Simulation summary

[hybrid DFT (HSE06)] Be2RbF5 (space group C2, monoclinic): average volume per atom = 15.0 Å³ per atom [experiment: Be2RbF5 (P1): volume = 14.31 Å³/atom (diffraction)]